Calculated properties

r2SCAN-L run on MnCu₂Ga (No. 216) finished: volume per atom = 13 A^3/atom
GFN1-xTB (tight binding) run on SnPt₃S₄Se₄ (No. 156), 0.5 GPa finished: volume per atom = 17 A^3/atom
r2SCAN+D3(BJ) run on C₆H₈O₅ (No. 13), 4 GPa finished: volume per atom = 7 A^3/atom; vs lab value: C6H8O5 (P2/c) at ambient pressure: volume 8.54 Å³/atom (203 K, diffraction)
HSE06 run on Ca₃CdO (No. 221) finished: volume per atom = 24 A^3/atom
r2SCAN run on USiS (No. 129), biaxially strained by +0.8% in the (001) plane (remark: doubtful) finished: volume per atom = 20 A^3/atom; vs lab value: unstrained USiS (P4/nmm): volume 19.59 Å³/atom (diffraction)
r2SCAN run on Co₂Cu₂Ni₃ (No. 8) finished: volume per atom = 11 A^3/atom
MACE-MPA-0 (machine-learned potential) run on Co₂Ag₃Al₂ (No. 12) finished: volume per atom = 15 A^3/atom
EAM (force field) run on Au₃Cu (No. 59), biaxially strained by -1.6% in the (001) plane finished: volume per atom = 15 A^3/atom; vs lab value: unstrained Au3Cu (Pm-3m): volume 17.07 Å³/atom (diffraction)
rev-vdW-DF2 run on 3R-MoSe2 (R3m), +2% uniaxial strain along [0001] finished: volume per atom = 21 A^3/atom
CHGNet 0.3.0 (machine-learned potential) run on Hf₆IrGa₂ (No. 189), 8 GPa finished: volume per atom = 19 A^3/atom
HSE06 run on K2SnF6 (P-31m) finished: volume per atom = 18 A^3/atom
r2SCAN run on ScHf3C2Te2 (P3m1) finished: volume per atom = 18 A^3/atom
PBEsol run on Pd₄Mg₃Al (No. 229) finished: volume per atom = 15 A^3/atom
PBEsol run on LuFeSi (No. 62) finished: volume per atom = 15 A^3/atom
PET-OMAD-S (machine-learned potential) run on Rh₃Ru₅ (No. 119) finished: volume per atom = 13 A^3/atom
PET-OMat-S (machine-learned potential) run on Ni₇Ag (No. 42) finished: volume per atom = 12 A^3/atom
PET-MAD-S 1.6 (machine-learned potential) run on RhPtAgAl (F-43m), at 15 GPa finished: volume per atom = 14 A^3/atom
HSE06 run on ZrTaGaC (No. 156) finished: volume per atom = 15 A^3/atom
MACE-MPA-0 (machine-learned potential) run on ordered Si₀.₁₂₅Ge₀.₈₇₅ (No. 115) finished: volume per atom = 23 A^3/atom
LDA run on Cs₂TlRhCl₆ (No. 225) finished: volume per atom = 27 A^3/atom
SevenNet-0 (machine-learned potential) run on FeIrMnGa (F-43m) finished: volume per atom = 13 A^3/atom
rVV10+U run on U₃O₈ (No. 65), initial structure: C222 finished: volume per atom = 16 A^3/atom; vs lab value: U3O8 (C222): volume 15.08 Å³/atom (diffraction)
r2SCAN run on BaMoBiO6 (P312) finished: volume per atom = 17 A^3/atom
r2SCAN run on Pt₅Ni (No. 123), spin polarisation off finished: volume per atom = 14 A^3/atom
r2SCAN run on TaVMo (No. 74) finished: volume per atom = 16 A^3/atom
HSE06 run on AlCo (No. 62) finished: volume per atom = 12 A^3/atom
LDA run on Nb₂MoIr (No. 225) finished: volume per atom = 16 A^3/atom
r2SCAN run on Co₈Mn₃FeGa₄ (No. 221) finished: volume per atom = 12 A^3/atom
PET-OMat-S (machine-learned potential) run on CdLi2SiTe4 (I-42m) finished: volume per atom = 31 A^3/atom
PBEsol run on Ta₃Mo₂Rh (No. 123) finished: volume per atom = 16 A^3/atom
PET-MAD-S 1.6 (machine-learned potential) run on LiAg₂InCl₆ (No. 146) finished: volume per atom = 23 A^3/atom
PBEsol run on C49 TiSi₂ (No. 63) finished: volume per atom = 14 A^3/atom; vs lab value: TiSi2 (Fddd): volume 14.14 Å³/atom (diffraction)